{"formula": "rhombohedral ZrTiGe2", "sg": "R-3m", "case": "uniaxially strained by +0.8% along [0001]", "xc": "rev-vdW-DF2", "volume [Å3/atom]": 19}
{"formula": "orthorhombic Ba2SrTi3O9", "sg": "Pmm2", "case": "uniaxially strained by -0.5% along [100]", "xc": "r2SCAN", "volume [Å3/atom]": 13}
{"formula": "PbAl2ZrO6", "sg": "P4/mmm", "case": "at 4 GPa", "xc": "PET-OMAD-S (machine-learned potential)", "volume [Å3/atom]": 10}
{"formula": "tetragonal PbZrO3", "sg": "P4mm", "xc": "PET-MAD-S 1.6 (machine-learned potential)", "volume [Å3/atom]": 15, "measured": "PbZrO3 (Pbam): volume 14.25 Å³/atom (300 K, diffraction)"}
{"formula": "orthorhombic KAuS", "sg": "Cmcm", "xc": "r2SCAN", "volume [Å3/atom]": 28, "measured": "volume 26.89 Å³/atom (diffraction)"}
{"formula": "orthorhombic SrCaHf2O6", "sg": "Pmm2", "xc": "PBEsol", "volume [Å3/atom]": 14}
{"formula": "orthorhombic Ba2MgFe4Sn4", "sg": "Cmcm", "xc": "PBE", "volume [Å3/atom]": 24}
{"formula": "tetragonal Ba2TiZrO6", "sg": "P4/mmm", "xc": "MACE-MPA-0+D3(BJ) (machine-learned potential)", "volume [Å3/atom]": 14}
{"formula": "Zn5S2SeTe2", "sg": "R3m", "xc": "LDA", "volume [Å3/atom]": 22}
{"formula": "trigonal Mn2AgF6", "sg": "P321", "xc": "PBE+U", "volume [Å3/atom]": 14}
{"formula": "CuZnO2", "sg": "P3m1", "xc": "r2SCAN", "volume [Å3/atom]": 12}
{"formula": "Pb2InNbO6", "sg": "P4/mmm", "xc": "MACE-MPA-0 (machine-learned potential)", "volume [Å3/atom]": 14}
{"formula": "K2TaNbO6", "sg": "P4/mmm", "case": "at 10 GPa", "xc": "MACE-MPA-0 (machine-learned potential)", "volume [Å3/atom]": 13}
{"formula": "hexagonal WMo3S6Se2", "sg": "P-6m2", "case": "uniaxially strained by +2.25% along [11-20]", "xc": "GFN1-xTB (tight binding)", "volume [Å3/atom]": 18}
{"formula": "rhombohedral C3Si7", "sg": "R3m", "xc": "r2SCAN", "volume [Å3/atom]": 14}
{"formula": "α-SnO", "sg": "P4/nmm", "xc": "PBE+D3(BJ)", "volume [Å3/atom]": 17, "measured": "volume 17.48 Å³/atom (diffraction)"}
{"formula": "tetragonal TiCuNiAl", "sg": "P4mm", "xc": "PET-OMat-S (machine-learned potential)", "volume [Å3/atom]": 13}
{"formula": "orthorhombic SiGe", "sg": "Pmm2", "xc": "optB88-vdW", "volume [Å3/atom]": 22}
{"formula": "CsAu3Se2", "sg": "P-3m1", "xc": "PBEsol", "volume [Å3/atom]": 30, "measured": "volume 29.64 Å³/atom (diffraction)"}
{"formula": "trigonal In2NAs", "sg": "P3m1", "case": "(0001)-plane biaxial strain: +0.5%", "xc": "MACE-MPA-0 (machine-learned potential)", "volume [Å3/atom]": 22}
{"formula": "orthorhombic Nb2AsP", "sg": "Imm2", "case": "(001)-plane biaxial strain: +1%", "xc": "PBE", "volume [Å3/atom]": 17}
{"formula": "monoclinic GeO2", "sg": "C2/c", "case": "(001)-plane biaxial strain: +0.5%", "xc": "PBEsol", "volume [Å3/atom]": 16, "measured": "unstrained GeO2 (P42/mnm): volume 9.26 Å³/atom (diffraction)"}
{"formula": "trigonal Cu2InGaO4", "sg": "P-3m1", "case": "(0001)-plane biaxial strain: -2.4%", "xc": "PBEsol", "volume [Å3/atom]": 12}
{"formula": "GaN", "sg": "P63/mmc", "xc": "rev-vdW-DF2", "volume [Å3/atom]": 16, "measured": "GaN (P63mc): volume 11.52 Å³/atom (diffraction)"}